Q: What does PET-OMAD-S (machine-learned potential) give for B1 titanium monocarbide?
A: The G_H is 157.2 GPa, the isotropic Young's modulus in the Voigt–Reuss–Hill (VRH) scheme is 396.6 GPa, the elastic stiffness c11 is 543.1 GPa, the elastic stiffness c12 is 143.8 GPa, the elastic stiffness c44 is 133.9 GPa and the ν_H is 0.261.
In the lab, it shows a shear modulus of 188.51 GPa, a Young's modulus of 448 GPa (298 K), a C11 of 500 GPa (NaCl structure), a C12 of 113 GPa (cubic, single crystal, 298 K), a C44 of 175 GPa (NaCl structure) and a Poisson's ratio of 0.19 (face centered cubic).

Task: estimate the HISS result for Al4AsS3 (I4/mmm).
Answer: calculated energy band gap 0.00 eV

Task: estimate the MS0 result for ordered Ge0.625Si0.375 (R3m).
Answer: heat of formation 0.03 eV per atom

Q: What does r2SCAN+rVV10 give for ZrTiPbO2 (Cmcm)?
A: The calculated energy band gap is 0.00 eV.

Task: estimate the DFT-r2SCAN result for InGa2AlSb4 (I-4).
Answer: average volume per atom 30.5 Å3/atom

Task: estimate the r2SCAN+D3(BJ) result for dehydroxylated pyrophyllite (Al2Si4O11) (+0.75% axial strain in the [010] direction).
Answer: cell parameter a 5.178 Å, unit-cell edge length b 5.225 Å, unit cell dimension c 9.376 Å, calculated density 2.604 g/cc, ⟨d_NN⟩ 1.629 Å and shortest Si nearest-neighbour distance 1.609 Å
Experimentally, Al2Si4O11 (P-1) has a = 5.191 Å (powder X-ray diffraction, on the paper's own axes).

Task: estimate the AM05+SOC result for TiNb6In (Pm-3).
Answer: N(E) within ~0.2 eV of E_F 1.248 states/eV per atom

Q: What does DSH give for Cd5S2SeTe2 (I-4m2)?
A: The calculated lowest direct bandgap is 1.628 eV.

Task: estimate the DFT-r2SCAN result for PdPtSi2 (Pmn2_1).
Answer: calculated density 9.952 g/cc, ⟨d_NN⟩ 2.423 Å, cell parameter a 3.559 Å, unit-cell edge length b 5.585 Å, unit cell dimension c 6.006 Å and average Pd-site bond length (10 nearest neighbors) 2.671 Å

Q: What does DFT-HSE06 give for K2CdSnS4 (C2)?
A: The calculated lowest direct bandgap is 2.964 eV.

Task: estimate the HISS result for Ni3In2Ge (P6/mmm) (at the lattice parameters of Ni3In2Sn).
Answer: net magnetic moment μ 0.12 μ_B/atom

Task: estimate the HISS result for YMoGe (P4/nmm) (remark: doubtful).
Answer: lowest zone-centre optic mode frequency (negative when imaginary) 115.4 cm⁻¹

Task: estimate the PET-MAD-S 1.6 (machine-learned potential) result for TiPd2Sn (I4/mmm).
Answer: lowest zone-centre optic mode frequency (negative when imaginary) 99.11 cm⁻¹

Q: What does DFT-HSE06 give for Tl2Na2TiTe4 (C222)?
A: The average volume per atom is 43.2 Å3/atom.

Task: estimate the DFT-PBEsol result for TiTaAlN (P-6m2).
Answer: elastic stiffness c33 338.1 GPa, elastic stiffness c44 141.9 GPa, ν_H 0.245, isotropic aggregate V_P 6.401 km s⁻¹, polycrystalline shear wave velocity 3.721 km s⁻¹ and Debye temperature Θ_D from the average sound velocity 519.0 K

Task: estimate the AM05 result for Hf4ZrRh (P4/mmm).
Answer: N(E) within ~0.2 eV of E_F 1.028 states/eV per atom

Q: What does PET-OMAD-S (machine-learned potential) give for Li2GeS3 (Imm2)?
A: The average volume per atom is 19.8 Å3/atom.

Task: estimate the DFT-HSE06 result for ZnN (F-43m).
Answer: N(E) within ~0.2 eV of E_F 0.653 states/eV per atom and avg. Fermi velocity v_F 5.392 10⁵ m/s

Q: What does DFT-r2SCAN give for Cd8S3SeTe4 (P3m1)?
A: The electron effective mass is 0.11 m0.

Q: What does DFT-PBEsol give for In4BAs5 (R3m)?
A: The N(E) within ~0.2 eV of E_F is 0.055 states/eV per atom, the G_H is 23.44 GPa, the isotropic Young's modulus in the Voigt–Reuss–Hill (VRH) scheme is 62.34 GPa, the elastic stiffness c11 is 85.12 GPa, the elastic stiffness c12 is 50.22 GPa and the elastic stiffness c13 is 38.08 GPa.

Q: What does DFT-PBEsol give for ordered Sr0.5Ca0.5Ga (Amm2) (remark: without LO-TO splitting)?
A: The highest-frequency Γ mode without LO–TO splitting is 196 cm⁻¹.

Q: What does DFT-PBEsol give for NaCl2 (I4/mmm)?
A: The lowest zone-centre optic mode frequency (negative when imaginary) is 34.36 cm⁻¹, the ε_∞ (isotropic average) is 2.942, the long-wavelength index of refraction (isotropic average) is 1.715 and the linear birefringence (e-ray index minus o-ray index) is 0.572.

Task: estimate the DFT-r2SCAN result for In4N2PAs (Pm).
Answer: average volume per atom 20.9 Å3/atom

Q: What does DFT-r2SCAN give for Sr2LaTaO6 (C2/m)?
A: The average volume per atom is 15.2 Å3/atom.

Q: What does DFT-PBEsol give for Hf4Zr2TiCrN4 (Imm2)?
A: The average volume per atom is 14.1 Å3/atom.

Task: estimate the DFT-r2SCAN result for B4CO4 (I-4) (under an applied pressure of 5 GPa).
Answer: calculated lowest direct bandgap 6.421 eV

Task: estimate the GW (G0W0 from HSE06) result for CdAl2Te4 (P-42m) (at the lattice parameters of ZnAl2Te4).
Answer: calculated energy band gap 2.54 eV

Task: estimate the DFT-r2SCAN result for MgCd5S6 (Cm) (-3.6% biaxial strain parallel to (010), zero out-of-plane strain).
Answer: lowest zone-centre optic mode frequency (negative when imaginary) 32.45 cm⁻¹, ε_∞ (isotropic average) 5.121 and long-wavelength index of refraction (isotropic average) 2.263

Q: What does PET-OMat-S (machine-learned potential) give for HfTiSi (Ima2)?
A: The G_H is 92.29 GPa, the isotropic Young's modulus in the Voigt–Reuss–Hill (VRH) scheme is 225.7 GPa, the ν_H is 0.223, the isotropic aggregate V_P is 5.636 km s⁻¹, the polycrystalline shear wave velocity is 3.366 km s⁻¹ and the Debye temperature Θ_D from the average sound velocity is 428.9 K.

Q: What does evGW0@r2SCAN give for hexagonal gallium(II) sulfide?
A: The calculated energy band gap is 2.73 eV.
Experimentally, GaS (P63/mmc) has a band gap of 2.53 eV (beta polytype, hexagonal, 300 K, photomodulated reflectance).

Q: What does PBEsol+D3 give for RbNaZn2Sb2 (P-3m1) (remark: doubtful: it relaxed to a cell whose proportions differ from the given one's by over 8%)?
A: The heat of formation is -0.29 eV per atom.

Task: estimate the BLYP result for Mg2Cd3SeTe4 (R3m).
Answer: hole effective mass (harmonic mean over directions) 0.263 m0